First-principles data

Formula & Space group & Case & Theory & Calculated electronic band gap [eV] & experimental value \\
\hline
AlBN$_2$ & C2/m, No. 12 & - & LDA & 2.82 & - \\
w-aluminum nitride & - & - & rSCAN & 4.96 & band gap 6.2 eV (wurtzite, 300 K, direct) \\
YNbO4 & Cmmm & - & HSE06@PBE & 4.23 & YNbO4 (C2/c): band gap 4.1 eV (powder, absorption edge and luminescence excitation) \\
CdMnSSe & Cm, No. 8 & shear strain of +2.4% between the [010] and [001] directions & HSEsol & 2.26 & - \\
Ca2SnZrO6 & Fm-3m & - & HSE06 & 5.42 & - \\
TaNbAsP & Imm2, No. 44 & (001) biaxial strain, ε$_∥$ = +1.5%, ε$_⊥$ = 0 & PBE & 0.00 & - \\
MgSn2GeO4 & Cm & - & MS2 & 1.01 & - \\
tin hafnium sulfide (SnHfS$_4$) & - & 2D sheet, in the SnPtS$_4$ lattice & PBEsol & 0.28 & - \\
PdSi & P4/nmm & - & PBE & 0.00 & PdSi (B31, Pnma): band gap 0 eV (a metal, no gap) \\
SiGe & P3m1, No. 156 & under 4 GPa & PBE & 0.39 & Si0.5Ge0.5 (alloy, amorphous): optical gap 1.43 eV (film, hydrogenated a-Si,Ge:H, about 50 at.% Ge, magnetron sputtered, Tauc plot) \\
Li2NbPO6 & R3 & - & PBE0@PBE & 5.86 & - \\
magnesium cadmium zinc selenide (Mg$_3$Cd$_2$ZnSe$_6$) & P1, No. 1 & ordered, space group P1, 50% unlike pairs & HSE06@PBE & 2.47 & - \\
lithium indium chloride (LiInCl$_4$) & R$\bar{3}$m, No. 166 & under 6 GPa & PBEsol & 2.22 & - \\
manganese palladium nickel germanide (MnPdNiGe) & F$\bar{4}$3m, No. 216 & - & PBE & 0.00 & - \\
cadmium zinc sulfide (CdZnS$_2$) & R$\bar{3}$m, No. 166 & - & PBEsol & 0.00 & - \\
zirconium titanium nickel silicide (ZrTi$_2$NiSi$_4$) & Pm, No. 6 & shear strain of +4.5% between the [100] and [010] directions & LDA & 0.00 & - \\